Formula  Symmetry  Case  Functional  Cell volume per atom [Å^3/atom]  experiment
Tl4Sb4TeS7  R3m  -  vdW-DF-cx  26.6  -
AuMoN  P3m1  -  r2SCAN meta-GGA  13.0  -
PbFe6O10  F23, #196  -  r2SCAN+U  14.8  -
TiGeO2  P-1, #2  -  r2SCAN+U  14.3  -
Mn2ZnAs2  Ibam, #72  -  r2SCAN meta-GGA  20.9  Mn2ZnAs2 (P-3m1): volume 19.13 Å³/atom (diffraction)
Mn4Fe5  I4/mmm, #139  -  r2SCAN meta-GGA  12.6  -
MgScGaHfO6  R3, #146  spin-unpolarized  r2SCAN meta-GGA  11.0  -
Cu3SnS4  Pmm2, #25  -  r2SCAN+rVV10  19.0  -